| crystal | space group | case | theory | result | experiment |
|---|---|---|---|---|---|
| O5 P1 W1 | Pnma, #62 | biaxially strained by +0.5% in the (001) plane | DFT (PBEsol) | unit-cell edge length a 11.28 Å; lattice parameter b 5.350 Å; unit-cell parameter c 6.603 Å; crystallographic density D$_x$ 4.912 g/cc; nearest-neighbor distance averaged over all atoms 1.626 Å; min. W–1NN distance 1.861 Å | O5 P1 W1 (Pnma): a = 11.188, b = 5.228, c = 6.558 Å (single crystal, single-crystal X-ray diffraction at room temperature, on the paper's own axes) |
| Br3 Cl1 Rb4 | Im-3m, #229 | - | r2SCAN+D4 | directional harmonic mean hole mass ⟨1/m$_h$*⟩⁻¹ 1.169 m_0; Voigt–Reuss–Hill shear modulus 11.06 GPa; isotropic Young's modulus in the Voigt–Reuss–Hill (VRH) scheme 27.70 GPa; elastic tensor component C$_{11}$ 40.05 GPa; elastic tensor component C$_{12}$ 7.86 GPa | - |
| Al1 As2 Ga1 | P3m1, #156 | biaxially strained by -1.6% in the (0001) plane | GFN1-xTB (tight binding) | V/N 22.3 Å³/atom | - |
| Ge1 Si9 | Cm, #8 | under uniaxial strain of -2% in the [010] direction | DFT (PBEsol) | V/N 20.1 Å³/atom | - |